DFT results

| Compound | Symmetry | Case | Functional | Atomic volume [A^3/atom] | lab value |
|---|---|---|---|---|---|
| NbCrMo | Imma | - | r²SCAN+rVV10 | 15 | - |
| BiNbO4 | #15 | +2% biaxial strain in the (001) plane | MACE-MPA-0 (machine-learned potential) | 14 | unstrained BiNbO4 (P-1): volume = 13.55 Å³/atom (diffraction) |
| PbBr3 | #12 | - | r²SCAN+rVV10 | 33 | - |
| Ba2ScSbO6 | #225 | +2.25% biaxial strain in the (001) plane | N12 | 14 | - |
| Sc2AlF9 | P-3m1 | -1.6% biaxial strain in the (0001) plane | r²SCAN+D3(BJ)-ATM | 14 | - |
| Hf2GeSiO8 | C2/m | - | SevenNet-0+D3(BJ) (machine-learned potential) | 11 | - |
| Bi4Sb2S3 | P-3m1 | +1.5% biaxial strain in the (0001) plane | rVV10 | 30 | - |
| CaRu2GeP | I4mm | - | MS-PBEl | 17 | - |
| CdHg2Zn2Se5 | #160 | - | PBEsol | 26 | - |
| MgCd2Zn2Se5 | #119 | - | PET-MAD-S 1.6 (machine-learned potential) | 26 | - |
| TiIr7 | #225 | +2% biaxial strain in the (001) plane | GFN1-xTB (tight binding) | 15 | - |
| Ag2In2SeSTe2 | #5 | - | HSE06 | 30 | - |